{"compound": "iridium (Ir)", "system": "(0001)-oriented film, about 13 Å thick", "method": "DFT (r2SCAN)", "vacuum work function [eV]": 5.5}
{"compound": "TaPt", "space_group": "P4/mmm", "system": "(110) surface plane, 9.9 Å film", "method": "BEEF-vdW", "vacuum work function [eV]": 4.7}
{"compound": "W3Mo2S10", "space_group": "Cm", "system": "sheet, 1 layer", "method": "r2SCAN+D3(BJ)", "heat of formation [eV/atom]": -0.9}
{"compound": "YRh2B2C", "space_group": "I4/mmm", "method": "DFT (LDA)", "calculated bandgap [eV]": 0.0}
{"compound": "Zr2GeSiO8", "space_group": "C2", "method": "DFT (PBEsol)", "volume per atom [A^3/atom]": 24}
{"compound": "Cu3FeSe4", "space_group": "P-43m", "system": "neutral Va_Fe, 32-atom cell", "method": "DFT (r2SCAN)", "DOS near EF (about ±0.4 eV) [states/eV per atom]": 0.588, "spin polarization near the Fermi level [%]": 33.37, "net spin magnetisation per cell [Bohr magnetons]": 10.12, "largest local magnetic moment (spin contribution) [Bohr magnetons]": 3.143}
{"compound": "HfCo6As4", "space_group": "P-6m2", "method": "SG4", "DOS near EF (about ±0.4 eV) [states/eV per atom]": 0.744}
{"compound": "rhombohedral K3WO3F3", "space_group": "R3", "system": "substitutional Rb on the K site (site 2 of 3), 1 in 12", "method": "r2SCAN+D3(BJ)-ATM", "calculated width of the largest electronic gap close to EF [eV]": 4.982, "calculated gap between the highest occupied and lowest unoccupied levels [eV]": 4.982, "measured": "undoped K3WO3F3 (phase not stated): band gap = 4.3 eV (single crystal, inter-band transition energy)"}
{"compound": "ordered HfS0.5Te1.5", "space_group": "C2/m", "system": "neutral Hf_Te (site 2 of 3), 36-atom cell", "method": "r2SCAN+D3(BJ)", "average outward displacement of the defect's nearest neighbors [angstrom]": 0.035, "maximum change in position of a host atom [angstrom]": 0.351}
{"compound": "Au2Ag3", "space_group": "R-3m", "method": "EAM (force field)", "VRH shear modulus G [GPa]": 33.09, "aggregate Young's modulus Y (VRH) [GPa]": 91.06, "second-order elastic constant C11 [GPa]": 187.1, "second-order elastic constant C12 [GPa]": 106.0, "second-order elastic constant C13 [GPa]": 84.96, "second-order elastic constant C33 [GPa]": 177.2}
{"compound": "UCu2Si2", "space_group": "P4/nmm", "method": "DFT (PBEsol)", "volume per atom [A^3/atom]": 15, "measured": "UCu2Si2 (I4/mmm): volume = 15.75 Å³/atom (diffraction)"}
{"compound": "AuBi2Sb", "space_group": "R-3m", "system": "(10-10) surface plane, 7.4 Å film", "method": "DFT (LDA)", "DOS near EF (about ±0.2 eV) [states/eV per atom]": 0.296}
{"compound": "Ag2Co6CuIrAl6", "space_group": "I4mm", "method": "EV93", "net spin moment [μB per atom]": 0.5}
{"compound": "IrNi3B2", "space_group": "C2/m", "system": "(001) surface plane, 12.0 Å film", "method": "r2SCAN+rVV10", "surface energy γ [J/m²]": 2.6}
{"compound": "Mg3S2Se", "space_group": "Immm", "system": "(010) surface plane, 7.9 Å film", "method": "r2SCAN+D4", "calculated bandgap [eV]": 2.6}
{"compound": "Ti4NbN5", "space_group": "Fmmm", "method": "DFT (PBEsol)", "volume per atom [A^3/atom]": 10}
{"compound": "Mg2Pd5Al", "space_group": "Pbam", "method": "DFT (PBEsol)", "compression modulus [GPa]": 144}
{"compound": "ordered Hf0.5Ti0.5S0.5Se1.5", "space_group": "P3m1", "system": "As_Se (site 6 of 6), 1 in 18", "method": "mBEEF", "DOS near EF (about ±0.4 eV) [states/eV per atom]": 0.279}
{"compound": "V4Fe5Al", "space_group": "P4/mmm", "system": "(110) surface plane, 8.0 Å film", "method": "r2SCAN+rVV10", "remark": "doubtful", "DOS near EF (about ±0.2 eV) [states/eV per atom]": 0.866, "spin polarization near the Fermi level [%]": -15.32, "largest local magnetic moment (spin contribution) [Bohr magnetons]": 2.645}
{"compound": "Si6CSn2Ge3", "space_group": "C2", "method": "WC", "remark": "doubtful: it includes the strain energy of another functional's geometry", "ΔH_mix relative to Si6CGe5 (C2) and Si6CSn5 (C2) [meV atom⁻¹]": 12.47}
{"compound": "FeAl6", "space_group": "Cmcm", "system": "As substituting for Fe, 1 in 4", "method": "DFT (r2SCAN)", "ΔE_sub [eV]": 2.8}
{"compound": "Ba3LaO4", "space_group": "P-1", "system": "Cl substituting for O (next to 4 Ba and 2 La), 1 in 16", "method": "TM", "DOS near EF (about ±0.4 eV) [states/eV per atom]": 0.279}
{"compound": "Be2BO3F", "space_group": "R-3c", "system": "Se_O, 1 in 18", "method": "SCAN+rVV10", "calculated width of the largest electronic gap close to EF [eV]": 5.130, "calculated gap between the highest occupied and lowest unoccupied levels [eV]": 5.130}
{"compound": "Sr2PdGa10", "space_group": "I4/mmm", "system": "(101) surface, 8.6 Å film", "method": "vdW-DF2", "vacuum work function [eV]": 3.9}
{"compound": "Ti6Ga2O", "space_group": "Fm-3m", "system": "neutral Va_O, 36-atom cell, from the pure elements", "method": "hybrid DFT (HSE06)", "remark": "doubtful: it includes the strain energy of another functional's geometry", "formation energy [eV]": 6.1}
{"compound": "Ca2Ni12P7", "space_group": "P-6", "method": "r2SCAN+SOC", "remark": "doubtful: the average over energy may be far from the value at the Fermi level itself, and can even change the other way", "DOS near EF (about ±0.4 eV) [states/eV per atom]": 0.532}
{"compound": "ordered Rb0.5K0.5Au", "space_group": "Amm2", "system": "(010) surface plane, 14.1 Å film", "method": "DFT (LDA)", "remark": "doubtful: it includes the strain energy of another functional's geometry", "surface energy γ [J/m²]": 0.4}
{"compound": "La2Pt2Au", "space_group": "P4/mbm", "system": "(100) surface, 11.5 Å film", "method": "DFT (r2SCAN)", "vacuum work function [eV]": 3.1}
{"compound": "SrAg7Zn5", "space_group": "C2", "system": "Ga_Zn (next to 6 Ag and 4 Zn), 1 in 10", "method": "vdW-DF", "remark": "doubtful: it includes the strain energy of another functional's geometry", "ΔE_sub [eV]": 0.2}
{"compound": "Nb4B2SnS", "space_group": "P-6m2", "method": "DFT (r2SCAN)", "DOS near EF (about ±0.2 eV) [states/eV per atom]": 0.376}
{"compound": "BaMgBiF", "space_group": "P4/nmm", "system": "(100) surface, 9.3 Å film", "method": "HISS+SOC", "VBM depth below vacuum [eV]": 3.3}
{"compound": "ScBr2I", "space_group": "C2/m", "method": "PET-OMat-S+D3(BJ) (machine-learned potential)", "remark": "without LO-TO splitting", "highest phonon wavenumber at q = 0 (without LO–TO splitting) [1/cm]": 280}